Task: estimate the PBEsol result for monoclinic Pt3AgNi4 in P2/m.
Answer: mean distance between the nickel site and the 12 closest atoms 2.609 Å

Q: What does HSE06 give for MgZn4O5 in Immm?
A: The calculated lowest direct band-gap energy E_dir is 3.087 eV.
When Zn0.8Mg0.2O (alloy, Fm-3m) is measured, the smallest direct gap is 4.73 eV (film, abstract says band gap).

Q: What does PBEsol give for rhombohedral Na2Cd2PSb in R3m?
A: The G_VRH is 20.16 GPa, the Hill Young's modulus E_H is 52.10 GPa, the elastic tensor component C11 is 64.89 GPa, the elastic tensor component C12 is 32.20 GPa, the elastic tensor component C13 is 26.63 GPa and the elastic tensor component C33 is 75.17 GPa.

Q: What does PBEsol give for cubic Te in Pm-3m (at a pressure of 6 GPa)?
A: The unit-cell parameter a is 3.064 Å, the mass per unit volume is 7.369 g/cm³, the mean distance to the closest neighbouring atom is 3.063 Å, the minimum distance from Te to its nearest neighbors is 3.063 Å, the largest Te–ligand distance in the first coordination shell is 3.064 Å and the volume change is -8.002 %.
Experiment gives Te (rhombic) at ambient pressure a density of 6.24 g/cm³ (293 K).

Task: estimate the r2SCAN result for FeCo4Cu8 in C2/m (at 8 GPa).
Answer: DOS spin polarization near E_F -49.08 % and maximum local spin moment 2.988 μ_B

Q: What does PBEsol give for SrBi2O6 in P-31m (+2% uniaxial strain along [11-20])?
A: The median optical excitation energy is 6.678 eV, the E(ε) − E(0) is 2.119 meV atom⁻¹ and the axial stress under uniaxial loading (tensile positive) is 2.251 GPa.

Task: estimate the r2SCAN+D3(BJ) result for rhombohedral In2AlGaSe6 in R3m (+0.75% uniaxial deformation along [11-20]).
Answer: m_h* (harmonic average over directions) 0.718 m_0, E(ε) − E(0) 0.353 meV atom⁻¹ and axial stress under uniaxial loading (tensile positive) 0.624 GPa

Task: estimate the rSCAN result for cubic Pb2AlNbO6 in Fm-3m (fixed Ba2AlNbO6 cell).
Answer: m_h* (harmonic average over directions) 0.470 m_0

Q: What does PBEsol give for rhombohedral Ti2ScN in R3m?
A: The DOS near E_F (about ±0.2 eV) is 0.980 states/eV per atom and the avg. Fermi velocity v_F is 1.747 10⁵ m/s.

Q: What does PBEsol give for orthorhombic MgTiCdGa in Pmmm?
A: The atomic volume is 17.4 Å^3/atom.

Q: What does r2SCAN give for orthorhombic Li7Cu in Cmmm (+1.5% [010]/[100] shear strain)?
A: The DOS near E_F (about ±0.2 eV) is 0.348 states/eV per atom, the E(ε) − E(0) is 0.072 meV atom⁻¹ and the shear stress τ is 0.134 GPa.

Task: estimate the HSE06 result for tetragonal ZnCdSi2As4 in I-4.
Answer: atomic volume 22.8 Å^3/atom

Q: What does evGW0@r2SCAN give for Cd2Hg2ZnSe3S2 in Cm (+2% biaxial strain in the (100) plane)?
A: The calculated lowest direct band-gap energy E_dir is 0.842 eV.

Q: What does HSE06 give for monoclinic ScInC3N6 in Cm (fixed YScC3N6 cell)?
A: The calculated E_gap is 2.65 eV.

Task: estimate the PET-MAD-S 1.6 (machine-learned potential) result for Ni4CuAgIn6 in P2/m (+2.4% uniaxial strain along [100]).
Answer: E(ε) − E(0) 3.570 meV atom⁻¹ and axial stress under uniaxial loading (tensile positive) 2.543 GPa

Q: What does PBEsol give for tetragonal SiC in I-4?
A: The calculated lowest direct band-gap energy E_dir is 1.201 eV.
In experiments on SiC (3C, F-43m), the smallest direct gap is 6.0 eV (298 K).

Q: What does EAM (force field) give for FeCoPtNi in Pmmm (+1.5% uniaxial strain along [010])?
A: The E(ε) − E(0) is 0.602 meV atom⁻¹ and the axial stress under uniaxial loading (tensile positive) is 1.131 GPa.

Task: estimate the EV93 result for monoclinic C2H2N6O4 in P21/c (at a pressure of 4 GPa) (remark: doubtful).
Answer: effective mass of electrons 5.66 m_0

Task: estimate the r2SCAN result for hexagonal Ni6CuGe in P-6m2 (+2% uniaxial deformation along [1-100]).
Answer: magnetization M 0.30 μB per atom

Q: What does PBEsol give for trigonal Bi2CN2O2 in P-3m1 (under biaxial strain of -2.4% in the (10-10) plane)?
A: The atomic volume is 15.1 Å^3/atom.

Q: What does rVV10 give for hexagonal WS2 in P-6m2?
A: The calculated lowest direct band-gap energy E_dir is 1.745 eV.
In experiments on WS2 (phase not stated), the smallest direct gap is 2.06 eV (77 K, A exciton transition energy, exciton binding not added).

Task: estimate the MACE-MPA-0 (machine-learned potential) result for wurtzite CdS (under biaxial strain of -1% in the (10-10) plane).
Answer: E(ε) − E(0) 1.124 meV atom⁻¹ and average of the two in-plane principal stresses (tension taken as positive) -0.673 GPa

Q: What does PBEsol give for monoclinic ordered Hf1.5Ti0.5O in C2/m?
A: The compression modulus is 184 GPa.

Q: What does r2SCAN give for Ni3Zn3Ga2 in Pmmm?
A: The Debye temperature Θ_D from the average sound velocity is 323.4 K.

Task: estimate the PBEsol result for CaIrO3-type Fe2O3.
Answer: DOS near E_F (about ±0.2 eV) 0.854 states/eV per atom, DOS spin polarization near E_F -90.06 % and maximum local spin moment 3.713 μ_B
Measurements on Fe2O3 (α, R-3c) find an ordered moment of 4.9 μB (for Fe, 4.2 K).

Q: What does PET-OMat-S (machine-learned potential) give for orthorhombic NiAgCu6 in Pmm2?
A: The formation energy is 0.07 eV/atom.

Task: estimate the r2SCAN+D3(BJ) result for rhombohedral SiBr3 in R-3 (remark: doubtful: two programs disagree under rev-vdW-DF2).
Answer: atomic volume 33.5 Å^3/atom
In experiments on SiBr3 (C2/m), the volume is 33.76 Å³/atom (173 K, diffraction).

Q: What does HSE06 give for monoclinic Al2W2O7 in C2/m (at a pressure of 5 GPa) (remark: doubtful: it relaxed to a cell whose proportions differ from the given one's by over 8%)?
A: The calculated E_gap is 0.47 eV.

Task: estimate the HISS result for monoclinic La4Zn4Al3In in Pm (-0.75% uniaxial deformation along [100]).
Answer: calculated E_gap 0.00 eV

Task: estimate the PET-OMat-S+D3(BJ) (machine-learned potential) result for trigonal In2AlPAs2 in P3m1 (remark: without LO-TO splitting).
Answer: ω_max(Γ) 373 cm⁻¹

Q: What does optB88-vdW give for orthorhombic MoP2 in Cmc21 (remark: doubtful: it includes the strain energy of another functional's geometry)?
A: The energy relative to the C2/m phase is -38.70 meV atom⁻¹.

Task: estimate the PET-MAD-S 1.6 (machine-learned potential) result for In4NAs3 in Pmm2.
Answer: atomic volume 24.5 Å^3/atom